Compound & Space group & System & Theory & Remark & E_form [eV per atom] & experiment \\
\hline
orthorhombic Pb4SSe3 & Imma & - & GGA-PBE & doubtful: it includes the strain energy of another functional's geometry & -0.58 & - \\
cubic Ba2ZrTiO6 & Fm-3m & - & rSCAN & doubtful: it includes the strain energy of another functional's geometry & -3.56 & - \\
gamma titanium monoaluminide & - & - & PW91 & - & -0.42 & formation enthalpy = -72.7 kJ/mol, or -0.377 eV per atom \\
orthorhombic Ba2LaNbO6 & Pmm2 & - & SevenNet-0 (machine-learned potential) & - & -2.94 & - \\
tetragonal HfNbRu2Mo4 & P4/mmm & - & GGA-PBEsol & - & 0.07 & - \\
trigonal magnesium germanium nitride & P3m1 & - & GGA-PBE & - & -0.34 & - \\
W3TiSe4Te4 & Pmm2 & - & optB88-vdW & doubtful: it includes the strain energy of another functional's geometry & -0.34 & - \\
monoclinic Ge4SSe2Te & Pm & - & GGA-PBEsol & doubtful: it includes the strain energy of another functional's geometry & -0.19 & - \\
TiPtS2Se2 & P2/m & - & LDA & doubtful: it includes the strain energy of another functional's geometry & -0.79 & - \\
orthorhombic Cd3MgSe4 & Cmmm & - & vdW-DF-cx & doubtful: it includes the strain energy of another functional's geometry & -0.72 & - \\
In2NP & R3m & - & LDA & - & -0.03 & - \\
trigonal YAgCr3O8 & P3m1 & - & PBE+U & - & -2.10 & - \\
orthorhombic Hf3TiO8 & Cmmm & - & GGA-PBEsol & doubtful: it includes the strain energy of another functional's geometry & -3.42 & - \\
HfTiGe2 & Amm2 & - & GGA-PBEsol & - & -0.53 & - \\
hexagonal TaReS2Te2 & P-6m2 & - & MS2 & doubtful: it includes the strain energy of another functional's geometry & -0.49 & - \\
tetragonal AgS4Br & I41/a & - & GGA-PBEsol & - & 0.25 & - \\
Hf4Se3S5 & Cm & Cm order with 50% unlike pairs & PET-OMAD-S (machine-learned potential) & doubtful: it includes the strain energy of another functional's geometry & -1.50 & - \\
rhombohedral TiNbO4 & R-3m & - & GGA-PBEsol & - & -2.73 & - \\
Sr2OF2 & Cmmm & - & LAK & doubtful: it includes the strain energy of another functional's geometry & -3.53 & - \\
rhombohedral In5P4As & R3m & - & LAK & - & -0.46 & - \\
orthorhombic lanthanum ditelluride & Pmmn & - & SevenNet-0 (machine-learned potential) & doubtful: it includes the strain energy of another functional's geometry & -1.44 & - \\
orthorhombic Sn2GePb & I212121 & - & GGA-PBEsol & - & 0.13 & - \\
ThCr2Si2-type BaPd2As2 & I4/mmm & - & r²SCAN & doubtful: it includes the strain energy of another functional's geometry & -0.82 & - \\
orthorhombic HfTiGe2Si2 & F222 & - & r²SCAN & doubtful: it includes the strain energy of another functional's geometry & -0.41 & - \\